Calculated properties

Task: estimate the vdW-DF2 result for KSb$_5$S$_8$ in Pc, No. 7.
Answer: calculated minimum direct band gap 1.49 eV
Experimentally, it has an optical gap of 1.82 eV (crystalline).

Q: What does r2SCANh give for tetragonal BaTiO3 in P4mm?
A: The calculated minimum direct band gap is 3.57 eV.
Measurements on it find a smallest direct gap of 3.13 eV (tetragonal, single crystal, 298 K, from k^2 extrapolation, optical absorption edge).

Q: What does HSE06+D3 give for cubic perovskite LiBaF$_3$?
A: The calculated minimum direct band gap is 8.80 eV.
Measurements on LiBaF3 (Pm-3m) find a band gap of 9.8 eV.

Task: estimate the RPBE result for NbBr$_5$ in P$\bar{1}$, No. 2 (remark: it relaxed far from the starting structure).
Answer: calculated minimum direct band gap 1.70 eV

Task: estimate the LC-ωPBE result for GdScS$_3$ in Pnma, No. 62 (at the r²SCAN equilibrium geometry).
Answer: calculated minimum direct band gap 7.72 eV
As measured, it has a band gap of 2.1 eV (optical band gap).

Q: What does G0W0 from r2SCAN, plus r2SCAN's shift by spin-orbit coupling give for orthorhombic BaBr$_2$ (r2SCAN+rVV10 optimized structure)?
A: The calculated minimum direct band gap is 6.61 eV.

Q: What does r2SCANh give for TbMnO$_3$ in Pnma, No. 62 (remark: 4f levels left out)?
A: The calculated minimum direct band gap is 2.37 eV.
Experiment gives it a smallest direct gap of 1.7 eV (single crystal, 295 K, ellipsometry).

Task: estimate the r2SCANh result for half-Heusler TiNiSn in F$\bar{4}$3m, No. 216.
Answer: calculated minimum direct band gap 1.80 eV

Task: estimate the G0W0 from PBE result for BaIn$_2$O$_4$ in P2$_1$/c, No. 14 (at the r²SCAN equilibrium geometry).
Answer: calculated minimum direct band gap 2.80 eV
When it is measured, the band gap is 2.8 eV (monoclinic, powder, diffuse reflectance).

Q: What does r2SCAN give for Ga$_4$SnS$_7$ in Pc, No. 7?
A: The calculated minimum direct band gap is 2.91 eV.
In the lab, it shows a band gap of 3.1 eV.

Task: estimate the PBE0 result for KAg11V4O16 in Pbca.
Answer: calculated minimum direct band gap 3.09 eV

Task: estimate the r2SCAN0 result for scheelite-type EuWO$_4$.
Answer: calculated minimum direct band gap 3.15 eV

Task: estimate the HSE06+D3 result for β-SiC.
Answer: calculated minimum direct band gap 5.76 eV
As measured, SiC (F-43m) has a smallest direct gap of 5.8 eV (3C, X5v-X1c critical point transition, assigned with band calculation, reflectivity).

Task: estimate the DD-r2SCANH with spin-orbit coupling result for KAsSe$_2$ in Cc, No. 9 (r2SCAN+rVV10 optimized structure).
Answer: calculated minimum direct band gap 2.87 eV

Task: estimate the evGW0 result for chrysoberyl (BeAl$_2$O$_4$) (at the r²SCAN equilibrium geometry).
Answer: calculated minimum direct band gap 10.30 eV
Experiment gives it a band gap of 9.0 eV (approximate value).

Task: estimate the B3LYP result for Tl$_2$BiP$_2$S$_7$ in C2/c, No. 15 (remark: it relaxed far from the starting structure).
Answer: calculated minimum direct band gap 3.45 eV